Simulation summary

c-BAs | vdW-DF2 | calculated least direct gap 3.28 eV; vs experiment: smallest direct gap 4.12 eV (zinc blende, 300 K, spectroscopic ellipsometry)
rock-salt RbF in Fm-3m, on the r2SCAN+rVV10 structure | DFT (r2SCAN) (remark: of the electrons alone, at long wavelengths) | refractive index 1.44 | birefringence 0.000; vs experiment: refractive index 1.394 (at 750 nm)
UO2 in Fm-3m, no. 225 | r2SCAN+D3 | bulk modulus 203 GPa; vs experiment: bulk modulus 212.7 GPa (single crystal, 298 K, from ultrasonic single-crystal constants)
KZn4(BO3)3 in P2/c | DFT-LDA | formation energy -2.19 eV/atom
Ba3Ho2P4S16 in Pbcn | r2SCAN+D4 | volume 24.7 Å³/atom; vs experiment: volume 24.58 Å³/atom (293 K, diffraction)
cadmium thiogallate (CdGa2S4), on the r2SCAN structure | DD-r2SCANH with spin-orbit coupling | calculated band gap 3.85 eV; vs experiment: band gap 3.44 eV
orthorhombic ZnSiN2 | hybrid DFT (HSE06) | calculated band gap 4.83 eV
K2Ca(CO3)2 in R-3m | DFT (PBE) | volume 14.4 Å³/atom; vs experiment: volume 13.83 Å³/atom (diffraction)
rhombohedral Bi in R-3m, no. 166 | r2SCANh | volume 36.7 Å³/atom; vs experiment: volume 35.07 Å³/atom (78 K, diffraction)
Bi7O5F11 in C2, no. 5 | r2SCAN+rVV10 | formation energy -2.25 eV/atom
CsAg5Te3 in P42/mnm, no. 136 | BLYP (remark: it relaxed far from the starting structure) | formation energy -0.33 eV/atom
B4C in Cm, no. 8 | DFT (PBEsol) | electronic permittivity 7.13
CaPtO3 in Cmcm | RPBE | bulk modulus 130 GPa
KOH in P21/c, no. 14, on the r2SCAN structure | diffusion Monte Carlo | cohesive energy 3.46 eV per atom; vs experiment: KOH (P21/m): cohesive energy 980.82 kJ/mol, or 3.3885 eV per atom (enthalpy of atomisation at 298.15 K)
full-Heusler Fe2VSn | r2SCAN+rVV10 | lattice constant a 6.015 Å; vs experiment: a = 5.959 Å (diffraction)
TaNi3 in P21/m, no. 11 | PBE+D3 | net magnetic moment 0.00 μB/atom
InF3 in R-3c, no. 167 | DFT (PBEsol) | volume 15.3 Å³/atom; vs experiment: volume 15.19 Å³/atom (diffraction)
pyrochlore La2Hf2O7 in Fd-3m | r2SCAN+D4 (remark: without LO-TO splitting) | highest zone-center phonon frequency 761 cm-1; vs experiment: highest zone-centre phonon 755 cm⁻¹ (pyrochlore, powder, highest Raman-active mode, F2g, Raman spectroscopy)
zinc blende AlP in F-43m, no. 216 | DFT (r2SCAN) | electronic permittivity 7.33; vs experiment: electronic permittivity 7.4 (cubic)
KAg2SbS3 in P-1, on the r2SCAN structure | evGW0 | calculated band gap 2.98 eV
delafossite CuCrO2 | r2SCAN+U, with HSE06's ε∞ (remark: the highest polar mode's) | TO phonon at Γ 693 cm⁻¹
Mg3Sb2 in P-3m1 | HSEsol | calculated least direct gap 1.76 eV
monoclinic MoO2 in P21/c, no. 14 | MS2 | spin moment of Mo 0.00 μB
CoPS3 in C2/m, no. 12 | optB86b-vdW | lattice constant a 5.807 Å | lattice constant b 10.018 Å | lattice constant c 6.280 Å | cell angle β 107.63 degrees; vs experiment: a = 5.899, b = 10.214, c = 6.666 Å (298 K, synchrotron powder XRD, on the paper's own axes)
cubic SrF2 in Fm-3m, no. 225 | r2SCAN+D4 (remark: without LO-TO splitting) | highest zone-center phonon frequency 291 cm-1; vs experiment: highest zone-centre phonon 383 cm⁻¹ (fluorite, 300 K)
WAl4 in Cm, no. 8 | PET-OMATPES (a learned potential that was trained on r2SCAN), at its own relaxed structure and not DFT's | volume 15.8 Å³/atom
L12 ErPt3 | SCAN | lattice constant a 4.027 Å; vs experiment: a = 4.05 Å (ordered Cu3Au type)
NaYTe4O10 in P42/nbc | hybrid DFT (HSE06) | volume 17.1 Å³/atom; vs experiment: volume 16.82 Å³/atom (298 K, diffraction)
cubic Hf3N4 in I-43d, no. 220 | DFT (r2SCAN) | calculated least direct gap 1.36 eV; vs experiment: band gap 2.05 eV (soft X-ray absorption and emission spectroscopy)
Cs2HfF6 in P-3m1, no. 164 | DFT (r2SCAN) (remark: the highest polar mode's) | TO phonon at Γ 469 cm⁻¹
1T-TiSe2 | LAK | elastic constant C33 28.4 GPa | elastic constant C44 6.5 GPa | elastic constant C66 43.1 GPa; vs experiment: C33 39 GPa (trigonal, single crystal, inelastic neutron scattering), C44 14.3 GPa (trigonal, single crystal, inelastic neutron scattering), C66 39 GPa (trigonal, single crystal, inelastic neutron scattering)
m-LaVO4 | r2SCAN, harmonic | highest phonon at Γ with LO-TO splitting 943 cm⁻¹